First-principles data

In2BrI (space group Cm, monoclinic) / HSE06@PBE / calculated smallest direct gap: 1.040 eV
InTaO4 (space group Cmmm) / r2SCAN meta-GGA / calculated smallest direct gap: 3.049 eV
ZnMg2O3 (space group P-3m1, trigonal), +2% equibiaxial strain in (0001) / BLYP / calculated smallest direct gap: 2.413 eV
FeInO3 (space group R3c, rhombohedral), ferromagnetic (0001) planes stacked antiferromagnetically / PBE+U / calculated smallest direct gap: 2.534 eV
ZnCd2Hg3S3Te3 (space group Cm), +1% biaxial strain in the (001) plane, other dimensions held / PBE0 / calculated smallest direct gap: 0.807 eV
Al2Ag2SeS3 (space group C2, monoclinic), +1.5% equibiaxial strain in (001) / DFT-LDA / calculated smallest direct gap: 1.439 eV
Cd2MgS3 (space group P63mc, hexagonal) / DFT-LDA / calculated smallest direct gap: 1.298 eV
SnGe2C3 (space group Imm2, orthorhombic), using the SnSi2C3 cell parameters / PBE0 / calculated smallest direct gap: 3.136 eV
ZrO2 (space group P42/nmc), +1.5% biaxial strain in the (110) plane / DFT (PBE) / calculated smallest direct gap: 4.044 eV [experiment: ZrO2 (tetragonal, P42/nmc): smallest direct gap 5.87 eV (film, nanostructure, 5 nm layers in Al2O3 nanolaminate, Al2O3 absorption subtracted, optical transmission and reflection)]
MgZnO2 (space group R3m), +3% biaxial strain in the (0001) plane / HSE06@PBE / calculated smallest direct gap: 3.214 eV [experiment: MgZnO2 (alloy, P63mc): band gap 4.5 eV (film)]
cubic GeTe (space group Fm-3m) / GW (G₀W₀@PBEsol) (remark: doubtful: the gap is so narrow that the bands may be crossed or inverted) / calculated smallest direct gap: 0.123 eV
SnSi3O8 (space group C2/m, monoclinic), +2% equibiaxial strain in (010) / PBEsol+D3(BJ) / calculated smallest direct gap: 3.145 eV
SnGeSe2, free-standing 2D crystal, under an in-plane biaxial strain of +1% / PBEsol+SOC / calculated smallest direct gap: 0.947 eV
HfGe4SiN8 (space group C2/m, monoclinic), -2.25% axial strain in the [001] direction / HSE06@PBE / calculated smallest direct gap: 2.227 eV
YBiV2O8 (space group I-4) / r2SCAN0 / calculated smallest direct gap: 4.671 eV [experiment: Bi0.5Y0.5VO4 (alloy, I41/amd): band gap 2.7 eV (diffuse reflectance onset)]
ZnCdSSe (space group P3m1, trigonal) / HSE06@PBE / calculated smallest direct gap: 2.192 eV [experiment: Cd0.5Zn0.5S0.5Se0.5 (wurtzite, P63mc): band gap 2.45 eV (film, 300 K, optical transmission)]